DFT results

We ran PBEsol on SrCaSbI (P4/mmm) and found that its unit cell dimension a is 4.668 angstrom, its cell length c is 6.326 angstrom, its ρ_calc is 4.533 g cm⁻³, its avg. NN distance rNN is 3.163 angstrom and its separation of the closest pair of atoms is 3.163 angstrom.

We ran WC on AuO2Sc (P63/mmc, hexagonal) and found that its calculated E_gap is 1.8 eV.

When a W atom occupying a Hf lattice site (WHf) in rock-salt hafnium carbide (25% W doping) is calculated with revPBE, the DOS near EF (about ±0.4 eV) is 0.282 states/eV per atom.

We ran PBEsol on high-temperature tetragonal niobium oxyphosphate (remark: doubtful: it includes the strain energy of another functional's geometry) and found that its formation enthalpy is -2.6 eV atom⁻¹.

When a 2D sheet of S4Ta2Zn (P-3m1, trigonal) (1-layer-thick film) is calculated with PET-MAD-S 1.6 (machine-learned potential) (remark: doubtful: it includes the strain energy of another functional's geometry), the formation enthalpy is -1.0 eV atom⁻¹.

We ran MACE-MPA-0 (machine-learned potential) on a neutral O monovacancy (VO) (site 6 of 6) in NbO8Ti3 (Pmm2, orthorhombic) (24-atom host supercell, chemical potentials taken from the elemental phases) and found that its formation energy is 5.8 eV.

When Ge2NiPt(010) surface (P21/m, monoclinic) (5.4 Å thick film) is calculated with PBE (remark: doubtful: it includes the strain energy of another functional's geometry), the surface energy γ is 1.3 J/m².

We ran PBEsol on CGeSi2(11-20) surface (P3m1, trigonal) (5.1 Å thick film) and found that its surface energy γ is 0.7 J/m².

When a Te atom occupying an As lattice site (TeAs) (site 2 of 3) in ordered AlP0.5As0.5 (Pm, monoclinic) (substituted fraction x = 1/6) is calculated with PBE+D3(BJ) (remark: doubtful), the total magnetic moment per cell is 0.004 μB and the largest atomic spin magnetic moment is 0.000 μB.

When a neutral W monovacancy (VW) in tetragonal tungsten disilicide (27-atom simulation cell, W-rich chemical potentials) is calculated with PBEsol, the formation energy is 3.4 eV.

Measurements on HfO2 (phase not stated) find an electron affinity of 2.5 eV. When m-hafnium oxide(010) surface (10.3 Å thick film) is calculated with vdW-DF-cx, the CBM depth below vacuum is 2.2 eV.

We ran r2SCAN+SOC on Rb substituting for Ba in BaPtSi3 (I4mm) (1 in 5) (remark: doubtful: it includes the strain energy of another functional's geometry) and found that its substitution energy is 2.3 eV.

We ran PBE on the (010) surface of CoNiGeSi (Pmc21) (11.8 Å film) and found that its surface energy γ is 1.9 J/m².

When a 2D sheet of ordered W0.5Mo0.5S2 (C2/m, monoclinic) (1-layer-thick film) is calculated with PBE+D3(BJ), the CBM depth below vacuum is 4.0 eV.

As measured, TaC (Fm-3m) has a formation enthalpy of -143.6 kJ/mol (298 K). When rock-salt TaC (Fm-3m) is calculated with LDA (remark: doubtful: it includes the strain energy of another functional's geometry), the formation enthalpy is -0.7 eV atom⁻¹.

When a 2D sheet of Ga6S5Te is calculated with PET-OMat-S (machine-learned potential) (remark: doubtful: the cell and its end members may not have kept one structure), the alloy formation energy referenced to the corresponding GaS and GaTe sheets is 14.64 meV atom⁻¹.

When Pt6NiPdSi8 (Pm) is calculated with MACE-MPA-0 (machine-learned potential), the bulk modulus B is 180 GPa.

We ran LDA on B substituting for P in pyrite-type SiP2 (Pa-3) (1 in 16) and found that its substitution energy is 1.9 eV.

We ran optB86b-vdW on ordered TiSi0.5Ge0.5 (C2/m, monoclinic) and found that its DOS near EF (about ±0.4 eV) is 0.575 states/eV per atom.

We ran PBEsol on a neutral In antisite on the Sb site (InSb) (site 4 of 4) in ordered In0.75Ga0.25Sb (R3m, rhombohedral) (32-atom host supercell, chemical potentials taken from the elemental phases) and found that its formation energy is 1.2 eV.

We ran PBEsol on CrCoCu (Imm2) and found that its formation enthalpy is 0.2 eV atom⁻¹.

We ran GFN1-xTB (tight binding) on Al2Ga9InN12 (P31m, trigonal) and found that its polycrystalline longitudinal sound velocity is 5.531 km/s, its polycrystalline transverse sound velocity is 3.064 km/s and its Debye temperature (elastic) is 430.8 K.

When P substituting for O in CdO (Fm-3m) (1 in 16) is calculated with r²SCAN (remark: doubtful: the moment doesn't fit the electron count, so bands are partly filled on this k-mesh), the total magnetic moment per cell is 0.849 μB and the largest atomic spin magnetic moment is 0.129 μB.

We ran LAK on O substituting for B in α-MoB2 (P6/mmm) (1 in 16) and found that its DOS near EF (about ±0.4 eV) is 0.448 states/eV per atom.

We ran LDA on Li3PSSe3 (Cm, monoclinic) and found that its ρ_calc is 3.237 g cm⁻³, its avg. NN distance rNN is 2.231 angstrom, its unit cell dimension a is 8.099 angstrom, its b is 8.143 angstrom, its cell length c is 6.382 angstrom and its conventional unit-cell parameter β is 128.6 degrees.

We ran r²SCAN on a Sc atom occupying a Hf lattice site (ScHf) in C15 HfW2 (Fd-3m, cubic) (substituted fraction x = 1/8) and found that its unit cell dimension a is 7.590 angstrom, its average nearest-neighbor distance at the 16-coordinate dopant site is 3.185 angstrom and its volume change per atom is 0.117 %.

We ran HSE06@PBE on the (100) surface of Bi2Se3 (Pnma) (11.7 Å film) and found that its CBM depth below vacuum is 4.1 eV.

Experiment gives bulk LiTaO3 (R3c) a band gap of 4.53 eV (powder, diffuse reflectance). We ran PBE on ilmenite-type lithium tantalate(0001) surface (R-3, rhombohedral) (14.5 Å thick film) and found that its calculated E_gap is 4.5 eV.

We ran LDA on O6Pb2SSe (Pm, monoclinic) and found that its electron effective mass is 0.63 m_e.

When bulk ZrSiO4 (I41/amd) is measured, the band gap is 7.1 eV (estimate from synchrotron-excited luminescence spectra). When scheelite-type zirconium silicate(001) surface (10.5 Å thick film) is calculated with HSE06@PBE, the calculated E_gap is 6.2 eV.

Experiment gives NiSi (Pnma) a work function of 4.82 eV. We ran PBE on MnP-type nickel monosilicide(001) surface (Pnma, orthorhombic) (14.0 Å thick film) and found that its work function φ is 4.5 eV.

We ran PW91 on ZrTiLi2 (Imma) and found that its bulk modulus B is 33 GPa.